Calculated properties

[DFT-PBE] anatase-type SnO2 in I41/amd (remark: without LO-TO splitting): highest zone-center phonon = 699 cm⁻¹; vs lab value: SnO2 (rutile, P42/mnm): highest zone-centre phonon 782 cm⁻¹ (single crystal, B2g)
[rev-vdW-DF2] InPbTe in R-3m, at 4.5 GPa: lattice constant a = 4.302 Å, lattice constant c = 37.66 Å, density = 7.422 g/cm³, mean distance to the nearest neighbour = 2.828 Å, shortest distance from Te to its first shell of neighbours = 2.840 Å, longest distance from Te to its first shell of neighbours = 2.840 Å
[DFT-PBEsol] Zn2SnGeO6 in R3: lattice constant a = 5.160 Å, lattice constant c = 13.58 Å, density = 6.649 g/cm³, mean distance to the nearest neighbour = 1.944 Å, shortest distance from Sn to its first shell of neighbours = 2.041 Å, longest distance from Sn to its first shell of neighbours = 2.122 Å
[r²SCAN+D3(BJ)-ATM] orthorhombic La4N2Te3 in No. 58 (remark: without LO-TO splitting): highest zone-center phonon = 494 cm⁻¹
[DFT (LDA)] tetragonal HfZr4N5 in No. 87: volume = 12 Å³ per atom
[DFT-PBEsol] monoclinic GeSi2N4 in No. 6, at 6 GPa: lattice constant a = 7.683 Å, lattice constant b = 2.944 Å, lattice constant c = 7.699 Å, density = 4.059 g/cm³, mean distance to the nearest neighbour = 1.741 Å, shortest distance from Si to its first shell of neighbours = 1.710 Å
[PET-OMAD-S (machine-learned potential)] tetragonal AlCu in No. 123 (remark: doubtful: it relaxed to a cell whose proportions differ from the given one's by over 8%): volume = 13 Å³ per atom; vs lab value: AlCu (C2/m): volume 14.03 Å³/atom (diffraction)
[PET-MAD-S 1.6 (machine-learned potential)] tetragonal hafnium zirconate (HfZrO4) in No. 115: volume = 11 Å³ per atom